Pd [No. 225] (-1.5% biaxial strain in the (111) plane) was studied in AM05, where its volume per atom equals 14.2 Å3/atom. In the lab, unstrained Pd (Fm-3m) shows a volume of 14.71 Å³/atom (diffraction).
Ni<sub>4</sub>HfS<sub>4</sub> [No. 121] (+1% biaxial strain in the (110) plane) was studied in PET-MAD-S 1.6 (machine-learned potential), where its volume per atom equals 16.5 Å3/atom.